First-principles data

Rh$_{13}$Pt$_3$ (#38) | r2SCAN meta-GGA | atomic volume: 14.0 Å3/atom
LaMgGa2Al2 (P-3m1) | r2SCAN meta-GGA | atomic volume: 20.7 Å3/atom
CsAuI4O12 (P-1) | r2SCAN meta-GGA | atomic volume: 17.3 Å3/atom; vs measured: volume = 17.04 Å³/atom (293 K, diffraction)
B$_6$P (#166) | r2SCAN meta-GGA | atomic volume: 8.7 Å3/atom
MgZrRhIr (F-43m) | r2SCAN meta-GGA | atomic volume: 16.2 Å3/atom
Cs2KPuBr6 (Fm-3m) | r2SCAN+U | atomic volume: 42.5 Å3/atom
Ni$_3$CoSe$_6$ (#146) | r2SCAN meta-GGA | atomic volume: 17.2 Å3/atom
Mg$_2$Sb (#129) | r2SCAN meta-GGA | atomic volume: 23.9 Å3/atom
InNpCl5 (C2/c) | r2SCAN+rVV10 | atomic volume: 29.9 Å3/atom
Ta$_2$Ru$_5$GaB$_2$ (#127) | r2SCAN meta-GGA | atomic volume: 12.7 Å3/atom
NaLaTi2O6 (Pmn21) | r2SCAN meta-GGA | atomic volume: 11.5 Å3/atom
Cu$_3$Mg$_3$(AsO$_4$)$_4$ (#14) | r2SCAN meta-GGA | atomic volume: 12.0 Å3/atom
PoI$_2$Br$_6$ (#15) | r2SCAN+rVV10 | atomic volume: 38.2 Å3/atom
ZrRh$_5$Al$_4$ (#123) | r2SCAN meta-GGA | atomic volume: 14.1 Å3/atom
Y$_5$Sn$_3$Se (#193) | r2SCAN meta-GGA | atomic volume: 26.9 Å3/atom
Zr3N2S (P63/mmc) | r2SCAN meta-GGA | atomic volume: 13.8 Å3/atom